DFT results

Bi5Sb3S12 in Pm / PBE0@PBE / computed electronic band gap: 2.52 eV
Al₃Zr₃C₅ in P6₃/mmc / PET-MAD-S 1.6 (machine-learned potential) / ΔHf: -0.73 eV atom⁻¹
SrLuCuS3 in Cmcm / GGA-PBEsol / computed smallest direct gap: 1.415 eV
fluorite-type SrCl2 in Fm-3m / PBE+D3(BJ) / V/N: 28.0 Å3/atom [experiment: volume = 28.23 Å³/atom (diffraction)]